First-principles data

According to B3PW91, CaCdPH in No. 186 has a calculated smallest direct gap of 2.729 eV. At the TASK level, BeInAlTeSe3 in No. 1 (6 GPa) shows a calculated smallest direct gap of 2.597 eV. At the SOGGA11-X level, ZnPb5Se6 in No. 12 shows a calculated smallest direct gap of 2.920 eV. At the PBEsol level, HfTi2GeO8 in P2/m shows a calculated smallest direct gap of 1.700 eV. At the MGGAC level, Be2HgZnS4 in No. 156 shows a calculated smallest direct gap of 1.975 eV. At the HSE06 level, YLaAl2O6 in No. 148 shows a calculated smallest direct gap of 5.595 eV. At the AM05 level, Mg2Cd3HgSe6 in No. 156 shows a calculated smallest direct gap of 0.474 eV. At the HSE06 level, CsRbLa2O4 in No. 187 shows a calculated smallest direct gap of 4.506 eV. According to LDA, 3R-tungsten disulphide (+3.6% [11-20]/[1-100] shear strain) has a calculated smallest direct gap of 1.904 eV. When unstrained WS2 (3R, R3m) is measured, the smallest direct gap is 2.06 eV (77 K, A exciton transition energy, exciton binding not added). At the EV93 level, SbAsN6 in No. 146 shows a calculated smallest direct gap of 1.195 eV. At the HSE06 level, tungsten dioxydichloride in No. 63 shows a calculated smallest direct gap of 3.562 eV. Measurements on WO2Cl2 (Cc) find a band gap of 2.8 eV (UV-vis diffuse reflectance). According to HSE06, BaBe2P2 in No. 139 has a calculated smallest direct gap of 0.974 eV. According to HSEsol, MgCdSn2P2As2 in No. 1 (+3% axial strain in the [100] direction) has a calculated smallest direct gap of 1.155 eV, a strain-induced change in total energy of 3.867 meV/atom and a uniaxial normal stress (compression negative) of 1.655 GPa. According to BLYP, Pb3Sn3SeS5 in No. 8 ((100)-plane biaxial strain: +1.5%) has a calculated smallest direct gap of 1.063 eV. At the PBE0 level, In2GaAlO6 in P-6m2 (+2.4% biaxial strain in the (0001) plane, other dimensions held) shows a calculated smallest direct gap of 4.120 eV. According to HISS, Cd3Zn2S4Te in No. 160 has a calculated smallest direct gap of 1.553 eV and a reciprocal of the direction-averaged inverse hole effective mass of 0.329 m_0. At the LDA level, AuTlBr4 in C2/m (-2.25% biaxial strain in the (010) plane) shows a calculated smallest direct gap of 0.678 eV. At the HSE06 level, BaZnAsF in No. 129 (constrained to the SrZnAsF lattice) shows a calculated smallest direct gap of 0.978 eV. At the HSE06 level, ZnHfF6 in No. 148 shows a calculated smallest direct gap of 9.168 eV. At the HSE06 level, Cd2Pb2STe3 in No. 156 shows a calculated smallest direct gap of 1.981 eV and a reciprocal of the direction-averaged inverse hole effective mass of 0.588 m_0. According to RS-DDH, lithium peroxide in No. 136 has a calculated smallest direct gap of 8.172 eV. Measurements on LiO (P63/mmc) find an optical gap of 3.0 eV (powder, 295 K, UV/Vis diffuse reflectance). At the evGW0@PBEsol level, ZnGa2SiN4 in No. 121 shows a calculated smallest direct gap of 4.207 eV. According to HSE03, Zn4AsPN6 in No. 8 ((010)-plane biaxial strain: +2%) has a calculated smallest direct gap of 3.388 eV. According to r2SCANh, CuAlSe2 in P42/m (+0.75% biaxial strain in the (001) plane) has a calculated smallest direct gap of 3.925 eV, a strain-induced change in total energy of 0.090 meV/atom and an average of the two in-plane principal stresses (tension taken as positive) of 0.165 GPa. Measurements on unstrained CuAlSe2 (I-42d) find a band gap of 2.6 eV. At the HSE06 level, CaY2O4 in No. 227 shows a calculated smallest direct gap of 5.917 eV. At the HSE06 level, CuSiAsS in No. 160 shows a calculated smallest direct gap of 1.278 eV. According to HSE06, MgZn3Se2Te2 in P3m1 (-1.2% biaxial strain in the (0001) plane) has a calculated smallest direct gap of 1.645 eV, a strain-induced change in total energy of 2.382 meV/atom and an average of the two in-plane principal stresses (tension taken as positive) of -1.195 GPa. According to mBJ, Ga2Al4PNAs4 in No. 8 (+4.5% [001]/[010] shear strain) has a calculated smallest direct gap of 1.087 eV. At the HISS level, Cu2GaAlSeS3 in No. 1 shows a calculated smallest direct gap of 3.077 eV and a reciprocal of the direction-averaged inverse hole effective mass of 0.582 m_0. According to GW (G0W0 from r2SCAN), barium hexafluorozirconate in No. 225 (constrained to the SrZrF6 lattice) has a calculated smallest direct gap of 10.81 eV. At the HSE06 level, Ca2Zn3Se3TeS in Cm shows a calculated smallest direct gap of 2.066 eV. At the SCAN+rVV10 level, boron nitride in No. 216 (+1.5% [110]/[001] shear strain) shows a calculated smallest direct gap of 9.241 eV. Experimentally, BN (hexagonal (layered), P63/mmc) has a smallest direct gap of 6.42 eV (film, 300 K, photocurrent excitation spectroscopy).